DFT results

| Crystal | Symmetry | System | expt. | Functional | Remark | Calculated direct gap E_g,dir [eV] |
|---|---|---|---|---|---|---|
| ordered AlSe0.5S0.5 | P63mc | free-standing 2D crystal, 1 monolayer | - | PBEsol+D3(BJ) | - | 2.640 |
| ordered Sc0.5Al0.5N (11-20) | R-3m | thickness t = 4.5 Å | - | BLYP | - | 0.292 |
| PbSnBr4 | C2/m | free-standing 2D crystal, 2-layer stack | - | HSE06@PBE | - | 3.221 |
| 2H-Si0.5Ge0.5 (10-10) | - | 10.2 Å film with H-terminated surfaces | - | PBEsol | - | 0.739 |
| HfTiO4 | P21 | - | - | HSE06 | - | 4.071 |
| Sn2BiSb3Te8 | Cm | - | - | HSE06@PBE | doubtful: the step to a band edge, which was taken from another method's bands, may not hold here | 0.294 |
| 4H-SnS2 | - | free-standing 2D crystal, 4-layer stack | bulk SnS2 (CdI2 type (C6), P-3m1): smallest direct gap = 2.88 eV (direct transition, optical absorption) | HSE06+D3(BJ) | - | 2.364 |
| HfSn2SSe5 | Cm | - | - | HSE06@PBE | - | 1.256 |
| SrCrO4 | P21/c | (001) surface, 6.9 Å film | - | PBEsol | doubtful | 2.628 |
| TiS | P-6m2 | (11-20) surface, 6.5 Å film | - | r2SCAN+rVV10 | doubtful: the gap is so narrow that the bands may be crossed or inverted | 0.276 |
| ordered InSe0.5S0.5 | P63mc | free-standing 2D crystal, 2-layer stack | - | HSE06@PBE | - | 1.892 |
| ordered Sn0.5Si0.5O2 (110) | C2221 | thickness t = 5.1 Å | - | HSE06@PBE | - | 4.736 |
| Hf2ZrSe6 | C2/m | free-standing 2D crystal, 2-layer stack | - | HSE06@PBE | - | 1.368 |
| PbSnSTe (11-20) | R3m | thickness t = 6.6 Å | - | HSE06@PBE | - | 1.075 |
| rhombohedral BN | - | free-standing 2D crystal, 4-layer stack | BN (hexagonal (layered), P63/mmc): smallest direct gap = 6.42 eV (film, 300 K, photocurrent excitation spectroscopy) | HSE06 | - | 5.645 |
| ordered InP0.2As0.8 (100) | I-4m2 | thickness t = 8.7 Å | - | PBE | - | 0.831 |